Simulation summary

Crystal & Space group & Functional & Result & measured \\
\hline
rhombohedral ZnAlPS & No. 160 & AFQMC on the volume (with the RPA's size correction) & bulk modulus by AFQMC 83.3 GPa; volume by AFQMC 20.08 Å³ per atom; correction by AFQMC to the volume 0.1 % & - \\
trigonal AlGeO3 & No. 162 & AFQMC on the volume (with the RPA's size correction) & bulk modulus by AFQMC 155 GPa; volume by AFQMC 11.67 Å³ per atom; correction by AFQMC to the volume 0.2 % & - \\
Cu2B2Se3S & C2 & AFQMC on the volume (with the RPA's size correction) & bulk modulus by AFQMC 102.9 GPa; volume by AFQMC 16.09 Å³ per atom; correction by AFQMC to the volume -0.3 % & - \\
monoclinic Sr4PI5 & No. 12 & AFQMC on the volume (with the RPA's size correction) & bulk modulus by AFQMC 18.8 GPa; volume by AFQMC 40.02 Å³ per atom; correction by AFQMC to the volume -4.0 % & - \\
thortveitite-type In2Ge2O7 & C2/m & AFQMC on the volume (with the RPA's size correction) & bulk modulus by AFQMC 145.6 GPa; volume by AFQMC 12.87 Å³ per atom; correction by AFQMC to the volume -0.8 % & volume = 12.54 Å³/atom (diffraction) \\
NaMgAs & P4/nmm & AFQMC on the volume (with the RPA's size correction) & bulk modulus by AFQMC 35.8 GPa; volume by AFQMC 23.11 Å³ per atom; correction by AFQMC to the volume 1.0 % & volume = 23.26 Å³/atom (diffraction) \\
monoclinic Mg2Si2AsP3 & No. 5 & AFQMC on the volume (with the RPA's size correction) & bulk modulus by AFQMC 77.6 GPa; volume by AFQMC 21.30 Å³ per atom; correction by AFQMC to the volume -0.7 % & - \\
cubic Sr3AsN & No. 221 & AFQMC on the volume (with the RPA's size correction) & bulk modulus by AFQMC 51.9 GPa; volume by AFQMC 26.19 Å³ per atom; correction by AFQMC to the volume -0.5 % & - \\
rhombohedral Ba2HgTeO6 & No. 148 & AFQMC on the volume (with the RPA's size correction) & bulk modulus by AFQMC 123 GPa; volume by AFQMC 14.98 Å³ per atom; correction by AFQMC to the volume -1.4 % & - \\
w-AlN & - & AFQMC on the volume (with the RPA's size correction) & bulk modulus by AFQMC 204.1 GPa; volume by AFQMC 10.52 Å³ per atom; correction by AFQMC to the volume 1.2 % & bulk modulus = 220 GPa (wurtzite), volume = 10.43 Å³/atom (diffraction) \\
elpasolite Rb2NaAlF6 & No. 225 & AFQMC on the volume (with the RPA's size correction and r²SCAN's curve) & bulk modulus by AFQMC 56 GPa; volume by AFQMC 13.98 Å³ per atom & - \\
tetragonal ZnGa2S4 & No. 111 & AFQMC on the volume (with the RPA's size correction) & bulk modulus by AFQMC 63.5 GPa; volume by AFQMC 20.54 Å³ per atom; correction by AFQMC to the volume -0.9 % & - \\
chalcopyrite ZnGeP2 & - & AFQMC on the volume (with the RPA's size correction and r²SCAN's curve) & bulk modulus by AFQMC 88.9 GPa; volume by AFQMC 19.93 Å³ per atom & bulk modulus = 79 GPa (energy-dispersive x-ray diffraction in a diamond anvil cell), volume = 20.05 Å³/atom (diffraction) \\
tetragonal Sr5Ag2O8 & No. 139 & AFQMC on the volume (with the RPA's size correction) & bulk modulus by AFQMC 92.9 GPa; volume by AFQMC 14.86 Å³ per atom; correction by AFQMC to the volume -0.8 % & - \\
tetragonal NaAlTe2 & No. 140 & AFQMC on the volume (with the RPA's size correction) & bulk modulus by AFQMC 22.6 GPa; volume by AFQMC 28.70 Å³ per atom; correction by AFQMC to the volume -2.5 % & - \\
tetragonal AgZn2AlS4 & No. 121 & AFQMC on the volume (with the RPA's size correction) & bulk modulus by AFQMC 72.8 GPa; volume by AFQMC 20.39 Å³ per atom; correction by AFQMC to the volume 0.0 % & - \\